CClN (R3m) by rVV10 -> bulk modulus K 12 GPa
trigonal Ta2TiSiC4 (P3m1, no. 156), -2% equibiaxial strain in (10-10) by MACE-MPA-0 (machine-learned potential) -> average volume per atom 12.6 Å^3/atom
Hf2WTiO8 (C222) by DFT-HSE06 -> net magnetization 0.17 μ_B/atom
orthorhombic Pd5Bi (Cmme, no. 67) by DFT-r2SCAN (remark: without LO-TO splitting) -> maximum zone-center phonon frequency (no LO-TO splitting) 193 cm^-1
CH3F (P21/c), at 2 GPa by PET-OMat-S+D3(BJ) (machine-learned potential) (remark: doubtful: the cells may differ in a second way, such as a distortion that only some of them made, so their differences needn't come from the stated change) -> average volume per atom 7.8 Å^3/atom
Mg4CuSe5 (Immm) by MACE-MPA-0 (machine-learned potential) (remark: without LO-TO splitting) -> maximum zone-center phonon frequency (no LO-TO splitting) 255 cm^-1
cubic Cl (I-43m, no. 217) by r2SCAN+D3(BJ) (remark: doubtful: two programs disagree under rev-vdW-DF2) -> average volume per atom 45.1 Å^3/atom; vs measured: Cl (Cmce): volume = 29.12 Å³/atom (160 K, diffraction)
monoclinic Co2MnNi6 (C2/m, no. 12) by r2SCAN+rVV10 (remark: doubtful: it includes the strain energy of another functional's geometry) -> formation energy per atom -0.05 eV/atom
CrGa2As2 (Ibam) by DFT-PBEsol -> net magnetization 0.38 μ_B/atom
monoclinic C6H10O6 (C2, no. 5), under 4 GPa by rVV10 (remark: doubtful) -> electron effective mass 5.77 m0
cubic TiCoPtAl (F-43m, no. 216), uniaxially strained by -2.4% along [001] by DFT-PBEsol -> average volume per atom 13.6 Å^3/atom
tetragonal Li2MnSnSe4 (I-4, no. 82), +1.5% equibiaxial strain in (110) by DFT-r2SCAN -> net magnetization 0.00 μ_B/atom
orthorhombic Mg2Al (Cmcm, no. 63) by DFT-PBEsol -> calculated band gap Eg 0.00 eV
tetragonal Ag6CdIn (P4/mmm, no. 123) by PET-OMat-S (machine-learned potential) -> formation energy per atom -0.06 eV/atom
orthorhombic Hf4Mn (Ibam, no. 72), +0.5% equibiaxial strain in (001) by DFT-PBEsol -> average volume per atom 19.6 Å^3/atom
cubic MnRhCoSi (F-43m, no. 216), -1% equibiaxial strain in (001) by MACE-MPA-0 (machine-learned potential) -> average volume per atom 12.3 Å^3/atom